Simulation summary

Formula & Space group & Case & Theory & Volume per atom [Å3/atom] & measured \\
\hline
FeMgBa2O6 & No. 225 & - & r²SCAN & 13 & - \\
MgLuTlS3 & No. 11 & - & r2SCAN+rVV10 & 22 & - \\
CaGa2Se4 & I-4 & - & r2SCAN+rVV10 & 26 & CaGa2Se4 (Fddd): volume 25.00 Å³/atom (diffraction) \\
TlRbTeBr6 & No. 216 & - & r2SCAN+rVV10 & 33 & - \\
InPd2Te3 & No. 166 & - & r²SCAN & 28 & - \\
MnFeC & P2/m & - & r²SCAN & 10 & - \\
Li8Sb2O9 & No. 2 & spin-paired calculation & r²SCAN & 10 & - \\
SrCrCl4 & I4/mcm & - & r2SCAN+rVV10 & 25 & - \\
Ba2HfZrO6 & P4/mmm & - & r²SCAN & 15 & - \\
BeTeO4 & I-4 & - & HSE & 15 & - \\
Ta2O5 & Pmmn & - & r²SCAN & 14 & Ta2O5 (Pmmm): volume 12.73 Å³/atom (diffraction) \\
Cr4BeLiO8 & No. 216 & - & r2SCAN+U & 9 & - \\
ScIrGa & P-62m & - & r²SCAN & 17 & - \\
NaK4As2 & No. 166 & - & r2SCAN+rVV10 & 33 & - \\
Cs2Se3 & Cmc21 & - & GGA-PBE & 41 & volume 37.86 Å³/atom (diffraction) \\
Al3Mn & No. 221 & - & r²SCAN & 15 & - \\
AgNa2Sb & No. 63 & - & r²SCAN & 26 & volume 26.50 Å³/atom (diffraction) \\
scheelite CrCaO4 & - & - & r²SCAN & 12 & CrCaO4 (I41/amd): volume 13.89 Å³/atom (diffraction) \\
TlBiSeI2 & P21/m & - & r2SCAN+rVV10 & 38 & - \\
GeB4O8 & No. 15 & - & r2SCAN+rVV10 & 10 & - \\
CdLuB & No. 164 & - & r²SCAN & 17 & - \\
Zr2BI & No. 194 & spin-paired calculation & r²SCAN & 20 & - \\
VCrLiTe3 & No. 148 & - & r2SCAN+rVV10 & 23 & - \\
KTlBr2 & Amm2 & - & r2SCAN+rVV10 & 33 & - \\
GaMg4LiO6 & No. 69 & - & HSE & 9 & - \\
Hg4CuNi & No. 123 & - & r²SCAN & 20 & - \\
Nb4Mg3O13 & No. 2 & spin-paired calculation & r²SCAN & 13 & - \\
Na4PdSe2S & C2/m & - & optB86b-vdW & 22 & - \\
CoCuO3 & No. 148 & - & r2SCAN+rVV10 & 9 & - \\
Cu2La2O5 & No. 13 & - & r²SCAN & 13 & Cu2La2O5 (Pbam): volume 12.52 Å³/atom (296 K, diffraction) \\
CsBr2F & No. 187 & - & r2SCAN+rVV10 & 39 & - \\
PtLaAs & No. 139 & - & GGA-PBE & 23 & - \\